Calculated properties

We ran r2SCAN+U on Cu$_2$O$_7$Sr$_4$ [#12] (temperature: 300) and found that its lattice thermal conductivity along the most conductive direction at 300 K (BTE, r2SCAN+U) is 3.80 W/(m·K), its average κ$_L$ at 300 K without isotope scattering (r2SCAN+U, phonon BTE) is 3.14 W/(m·K), its four-phonon contribution to the total scattering rate of heat-carrying phonons at 300 K (BTE, r2SCAN+U) is 8.7 %, its r2SCAN+U BTE phonon MFP at 50% thermal conductivity accumulation at 300 K is 17.3 nm, its lattice thermal conductivity along the a axis at 300 K from the Boltzmann transport equation with r2SCAN+U is 3.66 W/(m·K) and its b-axis lattice thermal conductivity κ$_l$ at T = 300 K from Boltzmann transport theory at the r²SCAN+U level is 3.57 W/(m·K).
We ran rev-vdW-DF2 on fergusonite NbO$_4$Y and found that its volume is 12.3 Å^3/atom. In the lab, it shows a volume of 12.36 Å³/atom (diffraction).
We ran r2SCAN, at 300 K with vibrations on Fe3AlH [Pm-3m] and found that its phonon-corrected volume V at 300 K from the r2SCAN meta-GGA is 10.33 Å^3/atom.
When ZnIn4P4S [R3m] is calculated with DD-RSH-CAM with spin-orbit coupling, the calculated bandgap difference (lowest direct − fundamental, DD-RSH-CAM) is 0.00 eV.
We ran Boltzmann equation in the hybrid HSE06, with O's mass set to 4 on cubic BaO$_3$Sn [#221] (temperature: 300, mass of: O, mass: 4.0) and found that its average κ$_L$ at 300 K (HSE06 BTE, one element's mass modified) is 12.81 W/(m·K), its lattice thermal conductivity along the most conductive direction at 300 K from the Boltzmann transport equation (HSE06, atomic mass of one element changed) is 12.81 W/(m·K), its phonon thermal conductivity κ$_{ph}$ in the lowest-κ direction at 300 K, from the Boltzmann equation with the HSE06 hybrid functional and a modified mass for one element is 12.81 W/(m·K), its κ$_L$,max/κ$_L$,min at 300 K (HSE06 phonon BTE, mass of one element altered) is 1.00, its isotopically pure κ$_{lat}$ at 300 K (orientational average, phonon BTE, HSE06, mass substitution on one element) is 13.28 W/(m·K) and its phonon ⟨Γ/ω⟩ at 300 K (HSE06, BTE, modified mass for one element) is 2.21 %.
When MgS$_2$Zn [#33] is calculated with r²SCAN, the total magnetic moment per atom is 0.00 μ_B/atom.
When CdSb$_2$Zn [#19] is calculated with r2SCAN+rVV10, the volume is 26.4 Å^3/atom.
When Al$_2$O$_4$Zn spinel (element: O, hole: whole) is calculated with r2SCAN, with a whole hole, the first inflection point of the O K-edge with a full core hole is 534.1 eV, the O K-edge first-peak energy with a full core hole is 539.12 eV, the O K-edge XANES first-peak cross section (full core hole) is 1.670 Mb and the energy of the strongest O K-edge peak (full core hole) is 539.1 eV.
We ran r²SCAN on RhSiZr$_4$ [#65] and found that its total magnetic moment per atom is 0.00 μ_B/atom.
We ran r2SCAN+U, with HSE06's ε∞ on lithium cobalt phosphate (LiCoPO4) [No. 9] and found that its highest phonon frequency at Γ with the non-analytical term correction is 1129 cm^-1.
When 2H delafossite AlCuO$_2$ is calculated with HSE06 with independent particles, the HSE06 Abbe number is 16.4, the electronic contribution to the relative permittivity from HSE06 bands at the independent-particle level is 4.22 and the HSE06 absorption coefficient at 193 nm is 67.22 per μm. As measured, AlCuO2 (R-3m) has an electronic permittivity of 5.1 (single crystal, in the basal plane, fit to refractive-index dispersion from interference fringes).
When Cl$_4$Cs$_2$F$_2$Ta [#12] is calculated with HSE, the double refraction at 193 nm calculated from HSE06 hybrid-functional bands is 0.124 and the refractive index n at 193 nm from the HSE06 band structure is 1.95.
We ran r²SCAN on DyZr3Ir2 [Fd-3m] and found that its volume is 21.4 Å^3/atom.
We ran r²SCAN on a (110) slab of Ge$_2$Hf$_2$Zr [#127] and found that its work function φ is 4.27 eV.
When Gd$_2$O$_5$Zr [#14] is calculated with r2SCAN, with HSE06's ε∞, the highest phonon frequency at Γ with the non-analytical term correction is 733 cm^-1 and the largest principal refractive index is 2.06.
When HfO$_{12}$Si$_4$Sn [#15] is calculated with HSE, the calculated energy band gap is 5.69 eV.
When CaCrLaO$_6$Ti [#8] is calculated with a learned potential, harmonic, on a structure that the potential relaxed and DFT didn't, the MLIP-predicted lowest ω$_{opt}$(Γ) (< 0 if imaginary) is 73 cm^-1, the ω$_{max}$(Γ) (MLIP, no LO-TO splitting) is 804 cm^-1, the lowest phonon frequency at cell-doubling wavevectors from a machine-learning potential (negative if imaginary) is -87 cm^-1, the wavenumber of the largest imaginary mode from a machine-learned force field (written as negative, 0 if absent) is -87 cm^-1 and the maximum phonon frequency (machine-learning potential) is 807 cm^-1.
We ran r2SCAN+rVV10 on the (010) surface of orthorhombic BeSiN2 [Pna21] and found that its surface energy γ is 2.81 J/m².
When La$_3$Pd$_2$Sn$_3$ [#63] is calculated with r²SCAN, the ΔH$_f$ is -0.96 eV atom⁻¹.
When MgPt$_7$ [#225] is calculated with Meep, on r2SCAN+rVV10, the extinction ratio of the wire-grid polariser at a wavelength of 365 nm is 23.3 dB and the WGP transmission T (λ = 365 nm) is 67 %.
When Ga$_2$Mg$_2$S$_4$Se [#164] is calculated with vdW-DF3-opt2, the ΔH$_f$ is -1.03 eV atom⁻¹.
When roquesite (CuInS$_2$) (temperature: 300) is calculated with r²SCAN, the lattice contribution to the thermal conductivity at 300 K, maximized over direction (Boltzmann equation, r2SCAN functional) is 9.58 W/(m·K), the mean κ$_{lat}$ at 300 K with no phonon–isotope scattering (r2SCAN phonon BTE) is 9.13 W/(m·K), the fractional four-phonon contribution to the inverse lifetime of heat-carrying phonons at 300 K from Boltzmann transport theory at the r2SCAN level is 22.1 %, the Λ$_{50}$ at 300 K (phonon BTE, r2SCAN) is 221.5 nm, the lattice thermal conductivity along the a axis at 300 K from the Boltzmann transport equation with r2SCAN is 8.86 W/(m·K) and the κ$_L$ along b at 300 K (r2SCAN, phonon BTE) is 8.86 W/(m·K). Experiment gives it a thermal conductivity of 0.037 W/(cm K), or 3.7 W/(m K) (chalcopyrite).
We ran r²SCAN on Cu3HfTe4 [P-43m] and found that its mean Te 3d5/2 core-level shift due to screening is 0.48 eV.
When Al$_2$Ge$_2$O$_7$ [#15] is calculated with HSE, the calculated lowest direct bandgap is 5.62 eV.
When GaInS$_3$ [#36] is calculated with HSE06+D3, the volume is 21.5 Å^3/atom.
We ran r2SCAN+rVV10 on Bi$_2$In$_2$S$_5$ [#164] and found that its total magnetic moment per atom is 0.00 μ_B/atom.
When Fe$_4$Si$_4$Zr$_3$ [#71] is calculated with r2SCAN, for the best-conducting or the mean polarisation (remark: above a zero of ε1 at 0.33 eV that is too damped to count), the lowest plasmon energy for the most conductive or the average polarisation is 18.75 eV.
When MgAl7 [Fm-3m] is calculated with r2SCAN, from the optical spectrum, the Drude plasma frequency is 10.03 eV.
When NaNbO$_3$ [#161] is calculated with r²SCAN, the bulk modulus is 119 GPa. Measurements on NaNbO3 (Pbcm) find a bulk modulus of 157.5 GPa (298 K).
We ran r²SCAN on CaNiSn$_2$ [#63] and found that its volume is 22.9 Å^3/atom.
We ran r²SCAN on a (211) slab of Cu$_7$Zn$_9$ [#221] and found that its surface energy γ is 1.39 J/m².
When MgInGaTe4 [I-4] (temperature: 300) is calculated with r²SCAN, the lattice contribution to the thermal conductivity at 300 K, maximized over direction (Boltzmann equation, r2SCAN functional) is 5.61 W/(m·K), the mean κ$_{lat}$ at 300 K with no phonon–isotope scattering (r2SCAN phonon BTE) is 4.88 W/(m·K), the fractional four-phonon contribution to the inverse lifetime of heat-carrying phonons at 300 K from Boltzmann transport theory at the r2SCAN level is 9.0 %, the Λ$_{50}$ at 300 K (phonon BTE, r2SCAN) is 72.9 nm, the lattice thermal conductivity along the a axis at 300 K from the Boltzmann transport equation with r2SCAN is 5.61 W/(m·K) and the κ$_L$ along b at 300 K (r2SCAN, phonon BTE) is 5.61 W/(m·K).